tetragonal Pt8Ru in No. 139 by HSE06 => theoretical band gap 0.0 eV
BaRh2GeP in I4mm, (100) surface, 6.0 Å film by HSE12s+SOC => theoretical band gap 0.0 eV
chromia, (010)-cut slab, about 8 Å thick, with V for the outermost Cr by HSE06 (remark: doubtful: the run may have ended in a false, metastable or unconverged electronic or spin state) => theoretical band gap 0.0 eV
orthorhombic CaClPS2Zn3 in No. 71 by PBEsol => theoretical band gap 0.0 eV
La4InGa2 in R-3m, (10-11) surface, 4.5 Å film by mBEEF => theoretical band gap 0.0 eV
YScCu2Ga2 in P-3m1, (11-20) surface, 6.4 Å film by r2SCAN+D3(BJ)-ATM => theoretical band gap 0.0 eV
tetragonal AgCuSb(001) in No. 129, 12.6 Å film by HISS => theoretical band gap 0.0 eV
monoclinic AlO3V in No. 11 by sX-LDA (remark: not the ground state) => theoretical band gap 3.9 eV
AuHf2Pd2, (001)-cut slab, about 10 Å thick (on the ordered crystal's own axes), with Ni for the outermost Au by PBEsol => theoretical band gap 0.0 eV
tetragonal AlIn2Sc5(100) in No. 139, 11.1 Å film by HISS => theoretical band gap 0.0 eV
tetragonal AlIn2Zr3(110) in No. 123, 8.7 Å film by r2SCAN => theoretical band gap 0.0 eV
tetragonal Ba5GaZn4 in No. 123 by HISS => theoretical band gap 0.0 eV
monoclinic Hf2Ta3(001) in No. 12, 11.6 Å film by HSE06 => theoretical band gap 0.0 eV
CsAgCl2 in P4/nmm, (100) surface, 9.9 Å film by r2SCAN+D3(BJ) => theoretical band gap 2.9 eV; vs experimental value: bulk CsAgCl2 (Cmcm): optical gap 4.17 eV (powder, UV-vis spectrum)
rhombohedral CuPd2Sn4(0001) in No. 166, 9.0 Å film by SOGGA => theoretical band gap 0.0 eV
monoclinic AlCoCu(100) in No. 11, 15.4 Å film by vdW-DF-cx => theoretical band gap 0.0 eV
hexagonal Fe3RuTa2(10-10) in No. 194, 4.1 Å film by HSE12 => theoretical band gap 0.0 eV
BaS3 in Aea2, (100) surface, 13.7 Å film by HSE06 => theoretical band gap 2.2 eV; vs experimental value: BaS3 (P-421m): band gap 2.51 eV (nanostructure, diffuse reflectance)
monoclinic Bi3O2S4Sb in No. 8 by HSE06 => theoretical band gap 2.0 eV
tetragonal GeSe8SiZn4 in No. 82 by PBEsol => theoretical band gap 0.7 eV
rhombohedral GaRh2Sc4(0001) in No. 166, 7.3 Å film by HISS => theoretical band gap 0.0 eV
Nd2CuZn4Ga3 in P-4m2 by HISS => theoretical band gap 0.0 eV
orthorhombic Mo10Ta2TiW3 in No. 47 by HISS => theoretical band gap 0.0 eV
monoclinic CdS2Zn in No. 8 by HSE06 => theoretical band gap 2.5 eV